Calculated properties

Within PET-OMat-S (machine-learned potential), InAl3AsSb3 (Cm, monoclinic) (at p = 3 GPa) is found to have a volume of 28.2 Å³/atom.

LaIrGa5 (P4/mmm, tetragonal) was studied in GAM, where its volume equals 19.8 Å³/atom.

IrCuGaAl (Cmme, orthorhombic) was studied in DFT (PBEsol), where its volume equals 13.3 Å³/atom.

Within DFT (PBEsol), A15 Nb3Rh is found to have a volume of 16.6 Å³/atom. In experiments on it, the volume is 16.73 Å³/atom (diffraction).